{"compound": "InGaN2", "space_group": "No. 31", "system": "[010] axis strained uniaxially by -2%", "method": "GFN1-xTB (tight binding)", "cell volume per atom [Å³/atom]": 14.8}
{"compound": "Sc2InAlO6", "space_group": "No. 146", "system": "R3 ordered phase, 54% dissimilar pairs", "method": "SevenNet-l3i5 (machine-learned potential)", "cell volume per atom [Å³/atom]": 11.4}
{"compound": "Sr3ZnFe2O6", "space_group": "No. 123", "method": "DFT-PBE", "cell volume per atom [Å³/atom]": 13.9}
{"compound": "ErNbC2", "space_group": "No. 166", "method": "DFT-PBEsol", "cell volume per atom [Å³/atom]": 12.4}
{"compound": "HfSi4CGe4", "space_group": "R3m", "system": "at 2.5 GPa", "method": "AM05", "cell volume per atom [Å³/atom]": 18.3}
{"compound": "W3MoS4Se4", "space_group": "Pmm2", "system": "+1% biaxial strain in the (010) plane", "method": "PET-OMat-S+D3(BJ) (machine-learned potential)", "cell volume per atom [Å³/atom]": 19.0}
{"compound": "NiCu5", "space_group": "No. 12", "system": "biaxial ε∥ = -1.5%, (001) plane", "method": "EAM (force field)", "cell volume per atom [Å³/atom]": 11.5}
{"compound": "BaSrTi2O6 (BST50)", "space_group": "No. 8", "system": "biaxial ε∥ = +1.5%, (001) plane", "method": "PET-OMat-S (machine-learned potential)", "cell volume per atom [Å³/atom]": 13.0}
{"compound": "CdB2HfO6", "space_group": "No. 148", "method": "DFT-PBEsol", "cell volume per atom [Å³/atom]": 10.8}
{"compound": "Cs4GaNbBr12", "space_group": "R-3m", "method": "PET-OMAD-S (machine-learned potential)", "cell volume per atom [Å³/atom]": 34.0}
{"compound": "zabuyelite (Li2CO3)", "space_group": "C2/c", "method": "DFT-PBE", "cell volume per atom [Å³/atom]": 10.1, "lab value": "volume 9.88 Å³/atom (diffraction)"}
{"compound": "Mo3ReS4Se4", "space_group": "P3m1", "system": "-1% biaxial strain in the (0001) plane", "method": "PBE+D3(BJ)", "cell volume per atom [Å³/atom]": 18.0}
{"compound": "Cu7Zn", "space_group": "P2/m", "method": "AM05", "cell volume per atom [Å³/atom]": 11.4}
{"compound": "Ti4CN3", "space_group": "No. 65", "system": "[001] axis strained uniaxially by +2.4%", "method": "GFN1-xTB (tight binding)", "cell volume per atom [Å³/atom]": 9.5}
{"compound": "Co2SnBi", "space_group": "No. 4", "system": "P = 4 GPa", "method": "PET-OMat-S (machine-learned potential)", "cell volume per atom [Å³/atom]": 17.0}
{"compound": "Sb2Te3 (antimony telluride)", "space_group": "No. 62", "method": "PBE+D3(BJ)", "cell volume per atom [Å³/atom]": 31.6, "lab value": "Sb2Te3 (R-3m): volume 31.97 Å³/atom (302 K, diffraction)"}